Simulation summary

- Li₂TiTa in #25: r²SCAN density of states within about 0.2 eV of the Fermi level 0.642 states/eV per atom, mean Fermi velocity 4.292 10⁵ m/s
- alpha-quartz silica in #154, (0001) in-plane biaxial strain of +3%: HSE06 calculated smallest direct gap 7.583 eV [lab value: unstrained SiO2 (P42/mnm): optical gap = 8.75 eV (single crystal, 290 K, optical absorption threshold)]
- alabandite (manganese sulfide), (001) in-plane biaxial strain of -1.2%: PBE (remark: not the ground state) volume 16.3 Å³ per atom [lab value: unstrained MnS (Fm-3m): volume = 17.82 Å³/atom (diffraction)]
- dicesium trisulfide in #36: LDA (remark: doubtful: it includes the strain energy of another functional's geometry) energy of formation -0.99 eV per atom
- 3C-silicon carbide, (001) in-plane biaxial strain of +2%: RPBE calculated band gap 1.05 eV [lab value: unstrained SiC (3C, F-43m): band gap = 2.2 eV (298 K)]
- TiNb in #65, (010) in-plane biaxial strain of +3%: PBE density of states within about 0.2 eV of the Fermi level 1.850 states/eV per atom, mean Fermi velocity 3.377 10⁵ m/s, energy relative to the unstrained cell 14.11 meV/atom, mean in-plane stress, positive in tension 4.198 GPa
- Zr₂GeSiO₈ in #82, uniaxial strain ε = -1% along [100]: rigid-ion Morse (force field) energy relative to the unstrained cell 1.202 meV/atom, uniaxial stress, positive in tension -3.732 GPa
- wurtzite-derived β-copper gallium oxide, (100) in-plane biaxial strain of -0.5%: PBEsol calculated smallest direct gap 0.184 eV [lab value: CuGaO2 (Pna21): optical gap = 1.47 eV (at an unstated temperature, by diffuse reflectance, on a powder)]
- Ba₃SrO₄ in #221, +0.75% shear deformation between [110] and [001]: PBE energy relative to the unstrained cell 0.145 meV/atom, shear stress 0.295 GPa
- RuAl2 in I4/mmm, +1% biaxial strain in the (001) plane: MACE-MPA-0 (machine-learned potential) lowest optical phonon at the zone centre (negative if imaginary) 223.2 cm⁻¹
- gold dioxide in #227: PBEsol volume 16.1 Å³ per atom
- Pb₄SSeTe₂ in #25: PET-MAD-S 1.6 (machine-learned potential) energy of formation -0.58 eV per atom
- Au₂Ge₂S₅ in #164: PET-OMat-S (machine-learned potential) lowest optical phonon at the zone centre (negative if imaginary) -113.7 cm⁻¹
- CsCl-type ErZn, uniaxial strain ε = -1% along [110]: PBE calculated band gap 0.00 eV
- Ti2NbTaSi4 in Pmmm, +1.6% biaxial strain in the (010) plane: PBE longest distance from Si to its first shell of neighbours 2.979 Å, strain normal to the (010) plane -1.452 %
- CsCl-type cesium bromide: PBEsol volume 38.3 Å³ per atom
- Se in Pmma, +3% biaxial strain in the (001) plane, other dimensions held: LDA density of states within about 0.2 eV of the Fermi level 0.527 states/eV per atom, mean Fermi velocity 8.978 10⁵ m/s
- lead zirconate in #99, (001) in-plane biaxial strain of -1%: PET-MAD-S 1.6 (machine-learned potential) energy relative to the unstrained cell 2.065 meV/atom, mean in-plane stress, positive in tension -2.281 GPa
- SiIn in #186: r²SCAN (remark: doubtful: it includes the strain energy of another functional's geometry) energy of formation 0.46 eV per atom
- ThTiB4 in Cmmm: PET-MAD-S 1.6 (machine-learned potential) lowest optical phonon at the zone centre (negative if imaginary) 124.1 cm⁻¹
- CoNi₇Si₄ in #164, at 15 gigapascals: PBE change in volume -6.144 %
- W₇Re in #12: r²SCAN+rVV10 density of states within about 0.2 eV of the Fermi level 0.538 states/eV per atom
- Ti2ZrCN2 in I4/mmm, -4.5% biaxial strain in the (110) plane, other dimensions held: PBEsol density of states within about 0.2 eV of the Fermi level 0.338 states/eV per atom, energy relative to the unstrained cell 109.6 meV/atom, mean in-plane stress, positive in tension -41.73 GPa
- Ta2CoNiSi2 in R3m, +2.25% shear strain between [11-20] and [1-100]: PBEsol density of states within about 0.2 eV of the Fermi level 0.509 states/eV per atom, energy relative to the unstrained cell 2.324 meV/atom, shear stress 2.291 GPa